{"formula": "Ga4AlAs4Sb", "sg": "Imm2", "case": "-2.4% uniaxial strain along [001]", "xc": "PBEsol", "volume [Å³ per atom]": 24.2}
{"formula": "ilmenite-type ZnGeO3", "sg": "R-3", "case": "at 4.5 GPa", "xc": "MACE-MPA-0 (machine-learned potential)", "volume [Å³ per atom]": 10.1}
{"formula": "hexagonal GST", "sg": "P-3m1", "xc": "PBE0@PBE", "remark": "doubtful: the k-points may have missed a band edge, or a crossing of bands", "computed minimum vertical band gap [eV]": 1.027, "experimental value": "optical gap 0.5 eV (hexagonal)"}
{"formula": "titanium dioxide-II", "xc": "PBEsol", "G_Hill [GPa]": 88.05, "Young's modulus (Voigt–Reuss–Hill average) [GPa]": 233.4, "Poisson's ratio (Hill)": 0.326, "polycrystalline P-wave velocity [km/s]": 8.839, "shear sound speed (polycrystalline) [km/s]": 4.494, "experimental value": "TiO2 (phase not stated): shear modulus 111 GPa; TiO2 (rutile, P42/mnm): Poisson's ratio 0.29 (isotropic polycrystalline average), longitudinal speed of sound 9.26 km/s (polycrystal, Hill average from single-crystal data), transverse speed of sound 5.04 km/s; TiO2 (tetragonal): Young's modulus 287 GPa (polycrystal, 293 K)"}
{"formula": "Sc2GeHfO7", "sg": "Cm", "xc": "revTPSS", "remark": "doubtful", "electron band mass [m_e]": 1.49}
{"formula": "Sn2Hf2S7Se", "sg": "Cm", "xc": "SevenNet-l3i5 (machine-learned potential)", "volume [Å³ per atom]": 24.5}
{"formula": "Y2GeSiO7", "sg": "Cm", "case": "uniaxial strain ε = -1.5% along [001]", "xc": "HSE06@PBE", "computed minimum vertical band gap [eV]": 6.152}
{"formula": "SrBa3O4", "sg": "Pm-3m", "case": "uniaxial strain ε = +3% along [001]", "xc": "HSE06@PBE", "computed electronic band gap [eV]": 3.56}
{"formula": "MgMn", "sg": "Pm-3m", "xc": "WC", "remark": "not the ground state; without LO-TO splitting", "highest optical phonon frequency at Γ [1/cm]": 293}
{"formula": "PbSi5C4Ge2", "sg": "P3m1", "xc": "SevenNet-0 (machine-learned potential)", "ΔH_f [eV/atom]": 0.37}
{"formula": "PdCo2", "sg": "Immm", "xc": "PBEsol", "cell length a [Å]": 2.589, "b-axis length [Å]": 3.495, "c [Å]": 7.913, "volumetric mass density [g cm⁻³]": 10.40, "avg. NN distance r_NN [Å]": 2.487, "minimum first-shell coordination distance d_min of Pd [Å]": 2.549}
{"formula": "Al2Ta", "sg": "I4_1/amd", "case": "P = 4 GPa", "xc": "PBE", "cell length a [Å]": 3.926, "c [Å]": 24.57, "volumetric mass density [g cm⁻³]": 8.240, "avg. NN distance r_NN [Å]": 2.703, "average distance from the Ta site to its 12 nearest neighbors [Å]": 2.831}
{"formula": "SnTiCa2O6", "sg": "P4/mmm", "xc": "HSE06", "computed electronic band gap [eV]": 3.45}
{"formula": "MnFePtNi", "sg": "P4mm", "xc": "revTPSS", "computed electronic band gap [eV]": 0.00}
{"formula": "Ge4SSe2Te", "sg": "Pm", "case": "+2% biaxial strain parallel to (001)", "xc": "rev-vdW-DF2", "volume [Å³ per atom]": 25.0}
{"formula": "tetragonal cesium superoxide", "sg": "I4/mmm", "case": "P = 6 GPa", "xc": "MACE-MPA-0 (machine-learned potential)", "volume [Å³ per atom]": 20.1, "experimental value": "CsO2 (I4/mmm) at ambient pressure: volume 24.55 Å³/atom (diffraction)"}